DFT results

C₂H₇BaO₈P [P2₁/c, #14] was studied in r²SCAN+rVV10, where its calculated VBM–CBM gap equals 5.56 eV.

Na₃PdRh₃S₈ [R3̄m, #166] was studied in HSE06, where its calculated VBM–CBM gap equals 1.46 eV.

Within r²SCAN+U, Tl3PuCl6 [P21/c] is found to have a calculated VBM–CBM gap of 2.03 eV.

Ca3CdCl8 [R-3m] was studied in HSE06, where its calculated VBM–CBM gap equals 5.21 eV.

Within HSE06, CaO₆Pt₃ [Cmmm, #65] is found to have a calculated VBM–CBM gap of 1.11 eV.

InRh₂SbTa₂ [I4̄2d, #122] was studied in HSE06, where its calculated VBM–CBM gap equals 1.33 eV.

ordered BiSb₀.₅As₀.₅ [R3̄m, #166] was studied in r²SCAN+rVV10, where its calculated VBM–CBM gap equals 0.00 eV.

Within HSE06, AcFS [P4/nmm, #129] is found to have a calculated VBM–CBM gap of 2.92 eV.

As measured, BiNbO4 (Pnna) has an optical gap of 3.08 eV (at an unstated temperature, by diffuse reflectance, on a polycrystal). bismuth orthoniobate (BiNbO₄) [Pnna, #52] was studied in HSE06, where its calculated VBM–CBM gap equals 4.35 eV.

Within r²SCAN+rVV10, MgHgSe2 [P21/m] is found to have a calculated VBM–CBM gap of 0.98 eV.

Within GW (G0W0 from r²SCAN), GaGeO₃ [P3̄1m, #162] is found to have a calculated VBM–CBM gap of 4.76 eV.

C₁₅H₁₃ClN₂O₂ [Cc, #9] was studied in r²SCAN+rVV10, where its calculated VBM–CBM gap equals 2.49 eV.

InO₂Sc₃ [Pmmn, #59] was studied in HSE06, where its calculated VBM–CBM gap equals 0.00 eV.

Within r²SCAN+rVV10, Rb4HgAs2 [R-3m] is found to have a calculated VBM–CBM gap of 0.88 eV.

Ni₂O₆PbSc [R3, #146] was studied in HSE06, where its calculated VBM–CBM gap equals 0.00 eV.

K4PaPu3S8 [R-3m] was studied in HSE06, where its calculated VBM–CBM gap equals 0.00 eV.

CsCuS [Pnma, #62] was studied in HSE06, where its calculated VBM–CBM gap equals 2.54 eV.

CuMnSe₅Sn₂ [Cmc2₁, #36] was studied in HSE06, where its calculated VBM–CBM gap equals 0.00 eV.

Within HSE06, CoO2 [Pbcn] is found to have a calculated VBM–CBM gap of 0.38 eV.

MgN₂Th [Pnma, #62] was studied in HSE06, where its calculated VBM–CBM gap equals 1.16 eV.

Within r²SCAN+rVV10, C₁₇H₁₃BrN₄O₂S [P1̄, #2] is found to have a calculated VBM–CBM gap of 2.78 eV.

BaDyFe4O7 [P1] was studied in HSE06 (remark: 4f levels left out), where its calculated VBM–CBM gap equals 1.95 eV.

Within HSE06, FeTa₄Te₄ [Pbam, #55] is found to have a calculated VBM–CBM gap of 0.00 eV.

Within HSE06, AuPSe₃Sn [P1̄, #2] is found to have a calculated VBM–CBM gap of 1.10 eV.